Task: estimate the DFT-PBEsol result for Ti5WC2 [Pm].
Answer: DOS within ~0.2 eV of E_F 0.769 states/eV per atom

Q: What does DFT-r2SCAN give for Ga1 Ni4 Sc5 [P4/mmm, no. 123] (remark: doubtful)?
A: The DOS within ~0.2 eV of E_F is 0.607 states/eV per atom.

Task: estimate the TASK result for ZrNb2MoC4 [R-3m].
Answer: DOS within ~0.2 eV of E_F 0.337 states/eV per atom

Q: What does PBEsol+SOC give for Cu2 Si2 U1 [P4/nmm, no. 129]?
A: The DOS within ~0.2 eV of E_F is 1.456 states/eV per atom, the largest atomic spin magnetic moment is 1.629 μ_B and the maximum magnitude of the site-projected orbital moment is 2.327 μ_B.
When Cu2 Si2 U1 (I4/mmm) is measured, the ordered moment is 2 μB (for U, neutron powder diffraction).

Task: estimate the r2SCAN+D3(BJ) result for 1T-NbS2 [P-3m1] (at 1.5 GPa).
Answer: DOS within ~0.2 eV of E_F 0.586 states/eV per atom and average Fermi velocity 4.604 10⁵ m/s

Q: What does DFT-r2SCAN give for N1 Sc3 [R3̄c, no. 167]?
A: The DOS within ~0.2 eV of E_F is 1.167 states/eV per atom.

Q: What does PBEsol+SOC give for Au3 Ni2 Sr1 [P6/mmm, no. 191]?
A: The DOS within ~0.2 eV of E_F is 0.648 states/eV per atom, the largest atomic spin magnetic moment is 0.113 μ_B and the maximum magnitude of the site-projected orbital moment is 0.004 μ_B.

Task: estimate the rev-vdW-DF2 result for C3 Si1 Sn1 [R3m, no. 160].
Answer: DOS within ~0.2 eV of E_F 0.134 states/eV per atom

Task: estimate the r2SCAN-L result for Pd4 Rh1 Sc5 [P4/mmm, no. 123] (-2% biaxial strain parallel to (100)).
Answer: DOS within ~0.2 eV of E_F 0.622 states/eV per atom

Task: estimate the DFT-r2SCAN result for ScNi4Li [F-43m] (on the lattice of ScNi4Cu).
Answer: DOS within ~0.2 eV of E_F 0.854 states/eV per atom

Q: What does DFT-PBEsol give for Pd3 Sc2 Y1 [P4/mmm, no. 123]?
A: The DOS within ~0.2 eV of E_F is 0.673 states/eV per atom.

Task: estimate the DFT-r2SCAN result for NiSi2 [Fm-3m] (+1.5% biaxial strain in the (001) plane).
Answer: DOS within ~0.2 eV of E_F 0.273 states/eV per atom, average Fermi velocity 6.735 10⁵ m/s, strain-induced change in total energy 1.933 meV per atom and average in-plane stress (σ_xx + σ_yy)/2 (tensile > 0) 2.193 GPa

Task: estimate the BLYP result for HfNi4S4 [I-42m] (+0.5% biaxial strain in the (110) plane).
Answer: DOS within ~0.2 eV of E_F 0.875 states/eV per atom

Task: estimate the DFT-PBEsol result for Co1 Cu1 Ti1 [I4mm, no. 107] (+2.4% biaxial strain parallel to (001)).
Answer: DOS within ~0.2 eV of E_F 0.797 states/eV per atom, average Fermi velocity 2.018 10⁵ m/s, spin polarization near E_F -16.68 %, largest atomic spin magnetic moment 0.538 μ_B and average in-plane stress (σ_xx + σ_yy)/2 (tensile > 0) 5.740 GPa

Task: estimate the DFT-PBEsol result for trimanganese silicide [Pm3̄n, no. 223] (NSP calculation).
Answer: DOS within ~0.2 eV of E_F 1.674 states/eV per atom and energy relative to the FM-initialized state 8.45 meV per Mn atom

Q: What does LAK give for Al3 Cu1 Pt1 Rh1 [Pmm2, no. 25] (at the lattice parameters of NiPtCuAl₃)?
A: The DOS within ~0.2 eV of E_F is 0.476 states/eV per atom.

Task: estimate the DFT-PBEsol result for Ni3AuInBi [P-6m2] (on the lattice of Ni3CuInBi).
Answer: DOS within ~0.2 eV of E_F 0.477 states/eV per atom

Task: estimate the DFT (LDA) result for Mo1 S2 Se4 Sn2 [P3m1, no. 156].
Answer: DOS within ~0.2 eV of E_F 0.215 states/eV per atom

Q: What does DFT-r2SCAN give for Gd4SnPTe2 [P2/m]?
A: The DOS within ~0.2 eV of E_F is 0.306 states/eV per atom, the spin polarization near E_F is 21.37 % and the largest atomic spin magnetic moment is 6.819 μ_B.

Task: estimate the DFT-r2SCAN result for trigonal barium silicide [P3̄m1, no. 164] (uniaxially strained by -0.8% along [112̄0]).
Answer: DOS within ~0.2 eV of E_F 0.283 states/eV per atom, average Fermi velocity 5.731 10⁵ m/s, strain-induced change in total energy 0.460 meV per atom and uniaxial normal stress (compression negative) -0.751 GPa

Q: What does BEEF-vdW give for In3 Pd2 [P3̄m1, no. 164]?
A: The DOS within ~0.2 eV of E_F is 0.332 states/eV per atom.

Task: estimate the rVV10 result for Nb2RuCo3 [R-3m] (-1.5% biaxial strain in the (0001) plane).
Answer: DOS within ~0.2 eV of E_F 1.482 states/eV per atom

Task: estimate the DFT-PBEsol result for A15 Cr₃Ge (uniaxially strained by +0.5% along [111]).
Answer: DOS within ~0.2 eV of E_F 0.752 states/eV per atom, strain-induced change in total energy 0.234 meV per atom and uniaxial normal stress (compression negative) 1.682 GPa

Q: What does vdW-DF3-opt1 give for epsilon-titanium(II) oxide (-1.5% biaxial strain parallel to (0001)) (remark: doubtful: the average over energy may be far from the value at the Fermi level itself, and can even change the other way)?
A: The DOS within ~0.2 eV of E_F is 0.161 states/eV per atom.